{"formula": "Ti2TaNb3", "sg": "P3m1", "xc": "MACE-MPA-0 (machine-learned potential)", "modulus of rigidity (Hill average) [GPa]": 27.06, "VRH Young's modulus [GPa]": 76.37, "second-order elastic constant C11 [GPa]": 181.4, "second-order elastic constant C12 [GPa]": 134.0, "second-order elastic constant C13 [GPa]": 121.3, "second-order elastic constant C33 [GPa]": 175.8}
{"formula": "Sr6SnO8", "sg": "Fm-3m", "xc": "PET-OMAD-S (machine-learned potential)", "modulus of rigidity (Hill average) [GPa]": 51.80, "VRH Young's modulus [GPa]": 130.2, "second-order elastic constant C11 [GPa]": 166.8, "second-order elastic constant C12 [GPa]": 50.26, "second-order elastic constant C44 [GPa]": 47.89, "Hill-averaged Poisson ratio": 0.257}
{"formula": "Rh4PtAl5", "sg": "P4/mmm", "xc": "PET-MAD-S 1.6 (machine-learned potential)", "modulus of rigidity (Hill average) [GPa]": 80.20, "VRH Young's modulus [GPa]": 208.4, "second-order elastic constant C11 [GPa]": 240.5, "second-order elastic constant C12 [GPa]": 136.2, "second-order elastic constant C13 [GPa]": 141.3, "second-order elastic constant C33 [GPa]": 236.7}
{"formula": "W3Rh", "sg": "Pm-3m", "xc": "SevenNet-l3i5 (machine-learned potential)", "modulus of rigidity (Hill average) [GPa]": 48.26, "VRH Young's modulus [GPa]": 136.9, "second-order elastic constant C11 [GPa]": 295.2, "second-order elastic constant C12 [GPa]": 270.3, "second-order elastic constant C44 [GPa]": 108.3, "Hill-averaged Poisson ratio": 0.418}
{"formula": "palladinite (palladium(II) oxide)", "xc": "DFT (r2SCAN)", "modulus of rigidity (Hill average) [GPa]": 36.44, "VRH Young's modulus [GPa]": 102.4, "second-order elastic constant C11 [GPa]": 247.4, "second-order elastic constant C12 [GPa]": 99.24, "second-order elastic constant C13 [GPa]": 163.2, "second-order elastic constant C33 [GPa]": 352.8}
{"formula": "Ti2AuAgAl2", "sg": "P-6m2", "xc": "EAM (force field)", "modulus of rigidity (Hill average) [GPa]": 23.89, "VRH Young's modulus [GPa]": 66.12, "second-order elastic constant C11 [GPa]": 140.7, "second-order elastic constant C12 [GPa]": 82.81, "second-order elastic constant C13 [GPa]": 57.83, "second-order elastic constant C33 [GPa]": 177.4}
{"formula": "CaPd2Al", "sg": "Pmmn", "xc": "DFT (PBEsol)", "modulus of rigidity (Hill average) [GPa]": 24.58, "VRH Young's modulus [GPa]": 64.89, "Hill-averaged Poisson ratio": 0.320, "longitudinal wave velocity of the polycrystalline aggregate [km s⁻¹]": 3.948, "transverse elastic wave velocity in the polycrystal [km s⁻¹]": 2.031, "θD from elastic constants [K]": 251.6}
{"formula": "ordered Mg0.5Cd0.5Ga2O4", "sg": "F-43m", "xc": "PET-MAD-S 1.6 (machine-learned potential)", "modulus of rigidity (Hill average) [GPa]": 63.99, "VRH Young's modulus [GPa]": 171.4, "second-order elastic constant C11 [GPa]": 222.2, "second-order elastic constant C12 [GPa]": 155.6, "second-order elastic constant C44 [GPa]": 98.87, "Hill-averaged Poisson ratio": 0.339}
{"formula": "B3P2Sb", "sg": "Imm2", "xc": "DFT (PBEsol)", "modulus of rigidity (Hill average) [GPa]": 128.7, "VRH Young's modulus [GPa]": 297.7, "Hill-averaged Poisson ratio": 0.156, "empirically predicted hardness HV [GPa]": 19.44, "longitudinal wave velocity of the polycrystalline aggregate [km s⁻¹]": 8.408}
{"formula": "Na2TlInCl4", "sg": "P2/m", "xc": "MACE-MPA-0 (machine-learned potential)", "modulus of rigidity (Hill average) [GPa]": 8.75, "VRH Young's modulus [GPa]": 22.84, "Hill-averaged Poisson ratio": 0.305, "longitudinal wave velocity of the polycrystalline aggregate [km s⁻¹]": 2.914, "transverse elastic wave velocity in the polycrystal [km s⁻¹]": 1.544, "θD from elastic constants [K]": 167.9}
{"formula": "ordered InP0.5As0.25Sb0.25", "sg": "P-4m2", "xc": "PET-OMat-S (machine-learned potential)", "modulus of rigidity (Hill average) [GPa]": 24.70, "VRH Young's modulus [GPa]": 63.19, "second-order elastic constant C11 [GPa]": 85.56, "second-order elastic constant C12 [GPa]": 19.64, "second-order elastic constant C13 [GPa]": 37.53, "second-order elastic constant C33 [GPa]": 68.96}
{"formula": "rock-salt lithium chloride", "xc": "DFT (PBEsol)", "modulus of rigidity (Hill average) [GPa]": 23.74, "VRH Young's modulus [GPa]": 58.14, "second-order elastic constant C11 [GPa]": 63.60, "second-order elastic constant C12 [GPa]": 20.96, "second-order elastic constant C44 [GPa]": 25.51, "experiment": "shear modulus 19.26 GPa (rock salt, 295 K, Hill average of single-crystal constants, ultrasonic pulse), Young's modulus 47.97 GPa (NaCl structure, polycrystal, 298 K, Voigt-Reuss-Hill average of single-crystal constants, from single-crystal elastic constants), C11 49.4 GPa (single crystal, 300 K), C12 22.8 GPa (NaCl structure, single crystal, 298 K, adiabatic, ultrasonic), C44 24.95 GPa (single crystal, 300 K)"}
{"formula": "ordered Ti0.5Zr0.5B2", "sg": "P6/mmm", "xc": "PET-OMAD-S (machine-learned potential)", "modulus of rigidity (Hill average) [GPa]": 224.0, "VRH Young's modulus [GPa]": 503.9, "second-order elastic constant C11 [GPa]": 567.2, "second-order elastic constant C12 [GPa]": 43.62, "second-order elastic constant C13 [GPa]": 105.8, "second-order elastic constant C33 [GPa]": 384.1}
{"formula": "Mg3Hf2ZrPd6", "sg": "Immm", "xc": "PET-OMAD-S (machine-learned potential)", "modulus of rigidity (Hill average) [GPa]": 41.15, "VRH Young's modulus [GPa]": 111.6, "Hill-averaged Poisson ratio": 0.356, "longitudinal wave velocity of the polycrystalline aggregate [km s⁻¹]": 4.391, "transverse elastic wave velocity in the polycrystal [km s⁻¹]": 2.074, "θD from elastic constants [K]": 271.4}
{"formula": "ordered NaIn0.5Al0.5Se1.5S0.5", "sg": "P1", "xc": "PET-OMAD-S (machine-learned potential)", "modulus of rigidity (Hill average) [GPa]": 8.18, "VRH Young's modulus [GPa]": 22.20, "largest normal-mode wavenumber at the simulation cell's Brillouin-zone center [1/cm]": 418.5, "excess enthalpy over a mechanical mixture of I-4 Na2InAlSe4 and I-4 Na2InAlS4 [meV atom⁻¹]": 0.431, "Hill-averaged Poisson ratio": 0.358, "longitudinal wave velocity of the polycrystalline aggregate [km s⁻¹]": 3.228}
{"formula": "Cs2SrMg2S4", "sg": "C2/m", "xc": "SevenNet-l3i5 (machine-learned potential)", "modulus of rigidity (Hill average) [GPa]": 12.68, "VRH Young's modulus [GPa]": 32.30, "Hill-averaged Poisson ratio": 0.273, "longitudinal wave velocity of the polycrystalline aggregate [km s⁻¹]": 3.574, "transverse elastic wave velocity in the polycrystal [km s⁻¹]": 1.996, "θD from elastic constants [K]": 211.2}
{"formula": "Na2BiInTe4", "sg": "P2/m", "xc": "DFT (PBEsol)", "modulus of rigidity (Hill average) [GPa]": 16.99, "VRH Young's modulus [GPa]": 43.00, "Hill-averaged Poisson ratio": 0.266, "longitudinal wave velocity of the polycrystalline aggregate [km s⁻¹]": 3.000, "transverse elastic wave velocity in the polycrystal [km s⁻¹]": 1.695, "θD from elastic constants [K]": 178.8}
{"formula": "SrCuIn2Ge", "sg": "I4mm", "xc": "SevenNet-l3i5 (machine-learned potential)", "modulus of rigidity (Hill average) [GPa]": 12.87, "VRH Young's modulus [GPa]": 35.42, "second-order elastic constant C11 [GPa]": 67.39, "second-order elastic constant C12 [GPa]": 31.14, "second-order elastic constant C13 [GPa]": 39.45, "second-order elastic constant C33 [GPa]": 78.04}
{"formula": "GaN", "sg": "Cmc21", "xc": "DFT (r2SCAN)", "modulus of rigidity (Hill average) [GPa]": 112.9, "VRH Young's modulus [GPa]": 284.1, "largest normal-mode wavenumber at the simulation cell's Brillouin-zone center [1/cm]": 696.7, "Hill-averaged Poisson ratio": 0.259, "longitudinal wave velocity of the polycrystalline aggregate [km s⁻¹]": 7.550, "transverse elastic wave velocity in the polycrystal [km s⁻¹]": 4.309, "experiment": "GaN (P63mc): Young's modulus 320 GPa, Poisson's ratio 0.23 (biaxial strain, survey of literature data, x-ray lattice strain), transverse speed of sound 4.444 km/s (single crystal, average of measured single-crystal elastic constants); GaN (wurtzite, P63mc): shear modulus 121 GPa (single crystal, indentation), longitudinal speed of sound 8 km/s"}
{"formula": "ordered Na0.5Li0.5BeAs", "sg": "P-3m1", "xc": "MACE-MPA-0 (machine-learned potential)", "modulus of rigidity (Hill average) [GPa]": 36.91, "VRH Young's modulus [GPa]": 90.43, "second-order elastic constant C11 [GPa]": 156.7, "second-order elastic constant C12 [GPa]": 40.99, "second-order elastic constant C13 [GPa]": 23.74, "second-order elastic constant C33 [GPa]": 60.51}
{"formula": "K2HfTeO6", "sg": "Fm-3m", "xc": "DFT (PBEsol)", "modulus of rigidity (Hill average) [GPa]": 114.6, "VRH Young's modulus [GPa]": 279.7, "second-order elastic constant C11 [GPa]": 374.7, "second-order elastic constant C12 [GPa]": 62.64, "second-order elastic constant C44 [GPa]": 93.05}
{"formula": "HgBe2SSe2", "sg": "P3m1", "xc": "PET-MAD-S 1.6 (machine-learned potential)", "modulus of rigidity (Hill average) [GPa]": 34.39, "VRH Young's modulus [GPa]": 87.33, "second-order elastic constant C11 [GPa]": 97.75, "second-order elastic constant C12 [GPa]": 35.10, "second-order elastic constant C13 [GPa]": 38.43, "second-order elastic constant C33 [GPa]": 166.1}
{"formula": "Al4NP2Bi", "sg": "Pmm2", "xc": "PET-OMAD-S (machine-learned potential)", "modulus of rigidity (Hill average) [GPa]": 28.57, "VRH Young's modulus [GPa]": 76.79, "Hill-averaged Poisson ratio": 0.344, "longitudinal wave velocity of the polycrystalline aggregate [km s⁻¹]": 5.343, "transverse elastic wave velocity in the polycrystal [km s⁻¹]": 2.607, "θD from elastic constants [K]": 324.5}
{"formula": "LaFeGa5", "sg": "P4/mmm", "xc": "PET-OMat-S (machine-learned potential)", "remark": "not the ground state", "modulus of rigidity (Hill average) [GPa]": 49.87, "VRH Young's modulus [GPa]": 121.9, "second-order elastic constant C11 [GPa]": 142.5, "second-order elastic constant C12 [GPa]": 23.88, "second-order elastic constant C13 [GPa]": 48.97, "second-order elastic constant C33 [GPa]": 130.1}
{"formula": "Rh2CuSi", "sg": "P4/mmm", "xc": "MACE-MPA-0 (machine-learned potential)", "modulus of rigidity (Hill average) [GPa]": 74.16, "VRH Young's modulus [GPa]": 198.6, "second-order elastic constant C11 [GPa]": 310.9, "second-order elastic constant C12 [GPa]": 170.1, "second-order elastic constant C13 [GPa]": 170.6, "second-order elastic constant C33 [GPa]": 228.5}
{"formula": "VWRhPt", "sg": "Pmmm", "xc": "PET-OMat-S (machine-learned potential)", "modulus of rigidity (Hill average) [GPa]": 130.8, "VRH Young's modulus [GPa]": 335.9, "Hill-averaged Poisson ratio": 0.284, "longitudinal wave velocity of the polycrystalline aggregate [km s⁻¹]": 5.348, "transverse elastic wave velocity in the polycrystal [km s⁻¹]": 2.936, "θD from elastic constants [K]": 398.9}
{"formula": "ordered Mg0.5Cd0.5As2", "sg": "F222", "case": "m/n superlattice, m = 1, n = 1", "xc": "PET-OMat-S (machine-learned potential)", "modulus of rigidity (Hill average) [GPa]": 14.90, "VRH Young's modulus [GPa]": 38.90, "largest normal-mode wavenumber at the simulation cell's Brillouin-zone center [1/cm]": 246.7, "Hill-averaged Poisson ratio": 0.305, "longitudinal wave velocity of the polycrystalline aggregate [km s⁻¹]": 3.367, "transverse elastic wave velocity in the polycrystal [km s⁻¹]": 1.782}
{"formula": "Hf5Zn", "sg": "P-62m", "xc": "PET-OMAD-S (machine-learned potential)", "modulus of rigidity (Hill average) [GPa]": 43.49, "VRH Young's modulus [GPa]": 113.7, "second-order elastic constant C11 [GPa]": 154.7, "second-order elastic constant C12 [GPa]": 67.37, "second-order elastic constant C13 [GPa]": 66.16, "second-order elastic constant C33 [GPa]": 174.0}
{"formula": "TiPtIn", "sg": "P6_3/mmc", "xc": "PET-OMat-S (machine-learned potential)", "modulus of rigidity (Hill average) [GPa]": 36.86, "VRH Young's modulus [GPa]": 101.3, "second-order elastic constant C11 [GPa]": 220.4, "second-order elastic constant C12 [GPa]": 148.0, "second-order elastic constant C13 [GPa]": 68.04, "second-order elastic constant C33 [GPa]": 208.9}
{"formula": "ordered Sr2Sn0.5Ge0.5O4", "sg": "C2/m", "xc": "SevenNet-0 (machine-learned potential)", "modulus of rigidity (Hill average) [GPa]": 54.81, "VRH Young's modulus [GPa]": 140.5, "Hill-averaged Poisson ratio": 0.282, "longitudinal wave velocity of the polycrystalline aggregate [km s⁻¹]": 5.710, "transverse elastic wave velocity in the polycrystal [km s⁻¹]": 3.147, "θD from elastic constants [K]": 429.6}
{"formula": "In5NAs4", "sg": "Imm2", "xc": "PET-OMat-S (machine-learned potential)", "modulus of rigidity (Hill average) [GPa]": 26.29, "VRH Young's modulus [GPa]": 67.85, "Hill-averaged Poisson ratio": 0.291, "empirically predicted hardness HV [GPa]": 3.969, "longitudinal wave velocity of the polycrystalline aggregate [km s⁻¹]": 3.990, "transverse elastic wave velocity in the polycrystal [km s⁻¹]": 2.168}
{"formula": "PdAg2Br6", "sg": "P-31m", "xc": "WC", "modulus of rigidity (Hill average) [GPa]": 9.51, "VRH Young's modulus [GPa]": 26.95, "second-order elastic constant C11 [GPa]": 65.18, "second-order elastic constant C12 [GPa]": 43.91, "second-order elastic constant C13 [GPa]": 49.18, "second-order elastic constant C33 [GPa]": 70.64}